First-principles data

Rb2Pd(NO2)2Cl2 [Cmce, #64] / HSE06 / mean atomic volume 21.9 Å³/atom; vs experimental value: volume 20.71 Å³/atom (diffraction)
LaRu2P [Cmcm] / r²SCAN / mean atomic volume 18.2 Å³/atom